formula, space group, case, functional, remark, result, experimental value
Cl₄CsRb₂Tl, "P2/m, No. 10", -, PET-OMat-S (machine-learned potential), -, lowest ω_opt(Γ) (< 0 if imaginary) 16.68 1/cm, -
AlScYZn, "F-43m, No. 216", -, DFT (PBEsol), -, incompressibility 74 GPa, -
MnTl12, Im-3, -, HSE06 hybrid DFT, -, formation energy per atom 0.1 eV per atom, -
Pt2Mo-type MoNi2, Immm, -, DFT (PBEsol), -, lowest ω_opt(Γ) (< 0 if imaginary) 161.4 1/cm, -
Br₂ClGaRb, "P-1, No. 2", -, DFT-LDA, doubtful: it includes the strain energy of another functional's geometry, ΔE_mix vs. C2/m RbGaCl₃ and C2/m RbGaBr₃ -1.328 meV atom⁻¹, -
Hf₂S₄Se₂Sn, "Cm, No. 8", -, rVV10, -, formation energy per atom -1.1 eV per atom, -
2H-NbSe2, P63/mmc, +3% shear strain between [1-100] and [0001], HSE06+D3(BJ), -, calculated band gap 0.0 eV, "unstrained NbSe2 (P63/mmc): band gap = 0 eV (a metal, no gap)"
RhBiSe, P213, -, GW (G0W0 from r²SCAN), -, calculated minimum vertical band gap 1.175 eV, -
SnSr₂, "Fm-3m, No. 225", -, PET-OMat-S (machine-learned potential), -, mean atomic volume 43 A^3/atom, SnSr2 (Pnma): volume = 37.94 Å³/atom (diffraction)
AgO₂Rb, "Pmmm, No. 47", -, DFT (PBEsol), -, formation energy per atom -0.7 eV per atom, -
AlInP₂, "P-4m2, No. 115", pressurized to 0.5 GPa, DFT (PBEsol), without LO-TO splitting, highest Γ-point phonon frequency 425 1/cm, -
Cd4SSe2Te, R3m, -, AM05, -, mean atomic volume 29 A^3/atom, -
CuI₄In, "I-4, No. 82", -, DFT (PBEsol), -, lowest ω_opt(Γ) (< 0 if imaginary) 32.82 1/cm, -
AgCoPtSc, "Pmmm, No. 47", -, DFT (PBEsol), -, DOS within ~0.4 eV of EF 0.781 states/eV per atom; spin polarization around the Fermi energy -74.15 %; Γ-point frequency of the computational cell's topmost phonon branch 274.3 1/cm; maximum site-projected spin moment 0.946 Bohr magnetons, -
BaO, "P6₃/mmc, No. 194", pressurized to 6 GPa, HSE06 hybrid DFT, -, calculated band gap 3.4 eV, "BaO (NaCl structure, Fm-3m) at ambient pressure: band gap = 3.98 eV (2 K, direct, at X)"
Hf2TiS3Se3, R3, -, HSE06 hybrid DFT, doubtful: it includes the strain energy of another functional's geometry, formation energy per atom -1.5 eV per atom, -
Ga₂NSc₆, "Fm-3m, No. 225", -0.5% (001) biaxial strain, DFT (PBEsol), -, phonon-limited basal-plane resistivity at room temperature 49.51 μΩ·cm; c-axis electron-phonon resistivity at room temperature 49.48 μΩ·cm; electron-phonon coupling strength λ 0.272; 300 K electron mean free path 4.997 nm, -
SSeTe₂Zn₄, "P3m1, No. 156", -, SevenNet-l3i5 (machine-learned potential), -, G_VRH 18.32 GPa; Young's modulus (Voigt–Reuss–Hill average) 48.94 GPa; elastic tensor component C11 72.09 GPa; elastic tensor component C12 41.07 GPa; elastic tensor component C13 31.86 GPa; elastic tensor component C33 93.64 GPa, -
CdHgS₃Te₂Zn₃, "Cm, No. 8", -, r2SCAN meta-GGA, -, formation energy per atom -0.6 eV per atom, -
CsPbSb, "P6₃mc, No. 186", -, LAK, -, mean atomic volume 47 A^3/atom, -
AlIrMo₆, "Pm-3, No. 200", -, vdW-DF-cx, doubtful, DOS within ~0.2 eV of EF 1.051 states/eV per atom, -
I₆Mo, "R-3, No. 148", pressurized to 8 GPa, DFT-LDA, without LO-TO splitting, highest Γ-point phonon frequency 205 1/cm, -
ZnGeN2, R3m, -, r2SCAN meta-GGA, -, a-axis lattice constant 3.179 angstrom; c-axis lattice parameter 15.81 angstrom; density 5.977 g/cc; average distance from each atom to its closest neighbor 1.869 angstrom, -
PbMg4SeTe4, I4/mmm, -, r2SCAN meta-GGA, without LO-TO splitting, highest Γ-point phonon frequency 215 1/cm, -
C₂Zr₃, "P-3m1, No. 164", "+1.5% biaxial strain in (11-20), no Poisson relaxation", DFT (PBEsol), -, lowest ω_opt(Γ) (< 0 if imaginary) 119.3 1/cm, -
AgPtCuAl, Pmmm, -, r2SCAN meta-GGA, -, mean atomic volume 14 A^3/atom, -
Al₄As₂InSb₃, "Cm, No. 8", -, HSE06 hybrid DFT, -, a-axis lattice constant 14.12 angstrom; unit-cell parameter b 4.273 angstrom; c-axis lattice parameter 10.48 angstrom; density 4.450 g/cc; average distance from each atom to its closest neighbor 2.567 angstrom; β angle of the conventional unit cell 119.4 deg, -
MgO₂Zn, "P4/mmm, No. 123", "(3,3) superlattice", GW (G0W0 from HSE06), -, calculated band gap 4.5 eV, "Mg0.5Zn0.5O (alloy): band gap = 4.5 eV (film, metastable solid solution)"
Al₂N₃Y, "Cmc2₁, No. 36", -, r²SCAN-L, -, mean atomic volume 12 A^3/atom, -
AsGeNi₂Y, "I4mm, No. 107", -, DFT-LDA, -, DOS within ~0.2 eV of EF 0.438 states/eV per atom, -
BaLi₄N₂, "I4₁/amd, No. 141", -, PBEsol+D3, -, formation energy per atom -0.7 eV per atom, -
AgAlMnTe₃, "Cm, No. 8", -, PBEsol+U, not the ground state, effective mass of electrons 0.10 m_e, -